Calculated properties

We ran r²SCAN on PtGeS$_{2}$Se (C2/m) and found that its theoretical widest gap in the density of states around E$_{F}$ is 1.161 eV and its theoretical electronic gap between occupied and empty levels is 1.161 eV.
We ran WC on a (010) slab of Mg$_{8}$Au$_{3}$Bi$_{2}$ (Cmmm) (7.3 Å thick) (remark: doubtful: it includes the strain energy of another functional's geometry) and found that its surface energy per unit area is 0.7 J/m².
When bulk LiYF4 (scheelite, I41/a) is measured, the band gap is 10.3 eV (single crystal). When the (001) surface of LiYF4 (I41/a) (8.0 Å film) is calculated with HSE06, the theoretical E$_{g}$^dir is 9.024 eV.
When a Cl substitutional on O (site 3 of 4) in Gd$_{2}$Mo$_{3}$O$_{12}$ (P-42$_{1}$m) (1/24 substitution) is calculated with PBEsol, the substitution energy is 2.8 eV.
When the (11-20) surface of YAuSi (P-6m2) (8.5 Å film) is calculated with r2SCAN+SOC, the N(E) within ~0.2 eV of E$_{F}$ is 0.456 states/eV per atom.
We ran r²SCAN on a Mo substitutional on Si in C40 CrSi$_{2}$ (P6$_{2}$22) (1/18 substitution) and found that its unit-cell edge length a is 4.413 angstrom, its length of lattice vector c is 6.344 angstrom, its ⟨d$_{NN}$⟩ (dopant site, 10-fold coordination) is 2.564 angstrom and its relative variation of the volume per atom is 2.486 %.
When CaY2GaO (P4/mmm) is calculated with SevenNet-0 (machine-learned potential), the elastic stiffness c44 is 28.08 GPa, the Voigt-Reuss-Hill Poisson ratio ν$_{VRH}$ is 0.301, the longitudinal sound velocity v$_{l}$ (polycrystalline) is 5.252 km s⁻¹, the isotropic aggregate V$_{S}$ is 2.800 km s⁻¹ and the θ$_{D}$ from the mean sound velocity is 338.8 K.
We ran r²SCAN on a (001) slab of Pt$_{2}$Cu (Pnma) (8.1 Å thick) and found that its mean nearest-neighbour distance is 2.589 angstrom, its height difference between the highest and lowest nuclei in the film is 6.484 angstrom and its closest atom–atom distance is 2.564 angstrom.
We ran MS-B86bl on a Bi substitutional on Sn (site 2 of 2) in BeCdSn$_{2}$As$_{4}$ (I-4) (1/8 substitution) (remark: doubtful: it includes the strain energy of another functional's geometry) and found that its substitution energy is 1.2 eV.
We ran PBEsol+DMFT on ScPd$_{4}$Au (Cmmm) and found that its largest screened d-shell local moment in the paramagnetic phase is 0.013 μ_B, its largest instantaneous d-shell magnetic moment is 0.645 μ_B and its quasi-particle mass in units of the bare band mass is 1.014.
We ran HSE12+SOC on a (010)-oriented film of La$_{3}$Au$_{2}$As$_{4}$ (~8 Å thick, indexed on the ordered crystal's axes, outermost As replaced by Sb) and found that its E$_{vac}$ − E$_{F}$ is 4.4 eV.
When a (110) slab of Sr$_{2}$Ca$_{2}$Mg (I4/mmm) (14.7 Å thick) is calculated with HSE06, the theoretical band gap is 0.0 eV.
When the (110) surface of HfZr3NbN5 (I4mm) (6.8 Å film) is calculated with HSE06, the theoretical band gap is 0.0 eV.
We ran PBEsol on Sr$_{2}$La$_{3}$ScSn$_{2}$O$_{12}$ (R3) and found that its formation energy per atom is -2.9 eV per atom.
When a (100)-oriented film of YAuCuSi$_{2}$ (~10 Å thick, outermost Au replaced by Pd) is calculated with PBEsol, the N(E) within ~0.2 eV of E$_{F}$ is 0.368 states/eV per atom.
We ran HSEsol on a Cl substitutional on Se (site 2 of 2) in La$_{4}$IrSe$_{2}$S (P2/m) (1/8 substitution) and found that its N(E) within ~0.4 eV of E$_{F}$ is 0.510 states/eV per atom.
When neutral antisite Hf on the vanadium sublattice in Hf$_{2}$VS$_{4}$Se$_{2}$ (P-3m1) (36-atom supercell) is calculated with r²SCAN, the N(E) within ~0.4 eV of E$_{F}$ is 0.171 states/eV per atom, the spin polarization around the Fermi energy is 69.94 %, the total spin magnetic moment of the cell is 3.362 μ_B and the largest single-site spin moment (m$_{max}$) is 1.411 μ_B.
When Sr$_{9}$Sn$_{3}$O$_{2}$ (P-3m1) is calculated with PBEsol, the G$_{Hill}$ is 30.69 GPa, the E$_{Hill}$ is 72.62 GPa, the elastic stiffness c11 is 81.47 GPa, the elastic stiffness c12 is 17.89 GPa and the elastic stiffness c13 is 15.52 GPa.
When the (100) surface of IrRhCo2 (I-4m2) (7.2 Å film) is calculated with r²SCAN, the E$_{vac}$ − E$_{F}$ is 4.7 eV.
When MgTlO$_{6}$I (P312) is calculated with SevenNet-0 (machine-learned potential), the G$_{Hill}$ is 41.95 GPa, the E$_{Hill}$ is 110.0 GPa, the elastic stiffness c11 is 179.9 GPa, the elastic stiffness c12 is 85.21 GPa, the elastic stiffness c13 is 59.99 GPa and the elastic stiffness c33 is 124.7 GPa.
When a Nb substitutional on Ta in LaLu$_{2}$TaO$_{7}$ (Cmcm) (1/4 substitution) is calculated with HSE06, the theoretical widest gap in the density of states around E$_{F}$ is 4.786 eV and the theoretical electronic gap between occupied and empty levels is 4.786 eV.
Measurements on MoTe2 (P63/mmc) find an electron affinity of 4.14 eV (film, 5.6 nm, UPS valence edge combined with the Tauc gap). When a two-dimensional (2D) nanosheet of MoTe$_{2}$ (P-6m2) (2-layer) is calculated with OFR2, the electron affinity χ is 3.8 eV.
When a (100) slab of MnCo (Pmma) (11.6 Å thick) is calculated with PBEsol+DMFT, the largest screened d-shell local moment in the paramagnetic phase is 1.681 μ_B, the largest instantaneous d-shell magnetic moment is 2.644 μ_B and the quasi-particle mass in units of the bare band mass is 2.055.
When a neutral Au vacancy in IrAu$_{2}$Zn$_{5}$ (C2/m) (vs. pure elements, 32 atoms/cell) is calculated with SOGGA (remark: doubtful: it includes the strain energy of another functional's geometry), the energy of formation is 0.9 eV.
When a neutral Mg vacancy (site 3 of 3) in Ba$_{2}$Mg$_{4}$GaSn$_{3}$ (P-4m2) (30-atom supercell) is calculated with r2SCAN+SOC, the N(E) within ~0.4 eV of E$_{F}$ is 0.399 states/eV per atom.
We ran HSE06 on Ag$_{4}$Cu$_{3}$Al (R3m) and found that its N(E) within ~0.2 eV of E$_{F}$ is 0.227 states/eV per atom.
We ran r2SCAN+SOC on a (010) slab of Ba$_{4}$Sr$_{3}$Ca$_{2}$ (C2/m) (6.7 Å thick) (remark: doubtful: it includes the strain energy of another functional's geometry) and found that its surface energy per unit area is 0.4 J/m².
When a neutral La vacancy in NaLaSe$_{2}$ (R-3m) (52-atom supercell) is calculated with HSE06, the theoretical widest gap in the density of states around E$_{F}$ is 2.328 eV, the theoretical electronic gap between occupied and empty levels is 0.474 eV, the total spin magnetic moment of the cell is 3 μ_B and the largest single-site spin moment (m$_{max}$) is 0.388 μ_B.
We ran r²SCAN on neutral antisite Zn on the Cd sublattice in ordered Zn$_{0.25}$Cd$_{0.75}$Se (P-43m) (32-atom supercell) and found that its mean outward NN displacement Δr around the defect is -0.162 angstrom and its maximum host-atom displacement Δr$_{max}$ is 0.162 angstrom.
When a (001) slab of YSc$_{2}$N$_{3}$ (P4/nmm) (13.8 Å thick) is calculated with r2SCAN+rVV10, the ionization energy is 2.9 eV.
We ran BLYP on a Cu substitutional on Ti in Ti$_{2}$Rh (I4/mmm) (1/18 substitution) (remark: doubtful: it includes the strain energy of another functional's geometry) and found that its substitution energy is 1.3 eV.
We ran r²SCAN on a (110) slab of TiNb (P4/nmm) (9.2 Å thick) and found that its N(E) within ~0.2 eV of E$_{F}$ is 1.559 states/eV per atom.